First-principles data

[rev-vdW-DF2] Ag2CaHfSn4 (space group P4/mmm) (remark: doubtful): density of states within about 0.2 eV of the Fermi energy = 0.446 states/eV per atom
[vdW-DF-C09] ordered Zr0.5Ti0.5Te2 (space group Cmc21) (remark: doubtful: it includes the strain energy of another functional's geometry): ΔH_f = -0.64 eV per atom
[WC] BiFe2LaO6 (space group R32), FM state (remark: doubtful: it includes the strain energy of another functional's geometry): ΔH_f = -1.85 eV per atom
[HSE06] caesium hexafluorosilicate (space group Fm-3m), uniaxial [111] strain of -1%: computed minimum direct band gap = 9.439 eV
[PBE+D3(BJ)] MoReS4 (space group Pm), uniaxial [100] strain of +1%: density of states within about 0.2 eV of the Fermi energy = 0.471 states/eV per atom, strain-induced change in total energy = 0.686 meV atom⁻¹, uniaxial stress σ (positive in tension) = 1.411 GPa
[MACE-MPA-0 (machine-learned potential)] rock-salt lead monoselenide: compression modulus = 44 GPa; vs experimental value: bulk modulus = 54 GPa (cubic, from elastic constants)
[PBE] orthorhombic MnNiGe (space group Pnma), +2.4% uniaxial strain along [010]: lattice parameter a = 5.930 Å, b-axis length = 3.752 Å, lattice parameter c = 7.072 Å, mass density = 7.863 g/cm³, average nearest-neighbor distance ⟨d_NN⟩ = 2.396 Å, distance from manganese to the closest atom in its first coordination shell = 2.526 Å; vs experimental value: MnNiGe (Pnma): a = 6.041, b = 3.717, c = 7.078 Å (100 K, synchrotron powder XRD, on the paper's own axes)
[PBE] lithium metaniobate (space group C2/m): mass density = 3.905 g/cm³, average nearest-neighbor distance ⟨d_NN⟩ = 1.973 Å, lattice parameter a = 5.085 Å, b-axis length = 9.755 Å, lattice parameter c = 5.144 Å, conventional-cell β = 99.69 degrees; vs experimental value: LiNbO3 (trigonal 3m, R3c): density = 4.64 g/cm³ (single crystal)